At the DFT-PBEsol level, Ag2Li2TiS4 (Cm) shows a formation energy of -0.91 eV per atom. According to MS2, Nb5Ir (Cmmm) (remark: doubtful: it includes the strain energy of another functional's geometry) has a formation energy of -0.28 eV per atom. According to DFT-PBEsol, Sc3PtGaAl2SnGe (Ima2) has a formation energy of -0.82 eV per atom. At the DFT-r2SCAN level, ZrNbPd12Sb2 (I4/mmm) shows a formation energy of -0.49 eV per atom. According to DFT-HSE06, InGeP (P3m1) (remark: doubtful: it includes the strain energy of another functional's geometry) has a formation energy of -0.18 eV per atom. At the MACE-MPA-0 (machine-learned potential) level, Ga4B3As7 (R3) shows a formation energy of -0.03 eV per atom. According to mBEEF, TiAlCo2 (P4/mmm) has a formation energy of -0.65 eV per atom. When TiAlCo2 (Fm-3m) is measured, the formation enthalpy is -220 kJ/mol (powder, 298 K, high-temperature direct synthesis calorimetry). At the DFT-r2SCAN level, Sb4S3 (R-3m) (remark: doubtful: it includes the strain energy of another functional's geometry) shows a formation energy of -0.14 eV per atom. According to SG4, Ba2AlGeP (P21/m) has a formation energy of -0.68 eV per atom. According to DFT-r2SCAN, BaScIrO6 (P312) has a formation energy of -2.08 eV per atom. According to DFT-r2SCAN, anatase-type SnO2 (I41/amd) has a formation energy of -1.78 eV per atom. Experiment gives SnO2 (tetragonal, P42/mnm) a formation enthalpy of -580.7 kJ/mol (298 K). According to DFT-HSE06, Cs2CuAuI6 (I4/mmm) has a formation energy of -0.89 eV per atom. According to PBEsol+D3, CuBiS2 (R-3m) (remark: doubtful: it includes the strain energy of another functional's geometry) has a formation energy of -0.34 eV per atom. Experiment gives CuBiS2 (Pnma) a formation enthalpy of -138.2 kJ/mol (298 K, EMF). According to DFT-r2SCAN, GdYO4 (C2/m) (C2/m order with 64% unlike pairs) (remark: doubtful: it includes the strain energy of another functional's geometry) has a formation energy of -3.23 eV per atom. According to DFT (LDA), SrMgZrVO6 (F-43m) (remark: doubtful: it includes the strain energy of another functional's geometry) has a formation energy of -3.04 eV per atom. At the DFT-PBEsol level, Sr2Mg2SiGe (P2_1/m) shows a formation energy of -0.50 eV per atom.